First-principles data

## BaSrPb₂O₆ (No. 121)
r2SCAN results
volume per atom: 15.3 A^3/atom

## B33 NiTi (No. 63), (001)-plane biaxial strain: -1%
r2SCAN+rVV10 results
volume per atom: 13.3 A^3/atom
experiment: unstrained NiTi (P21/m): volume 13.68 Å³/atom (diffraction)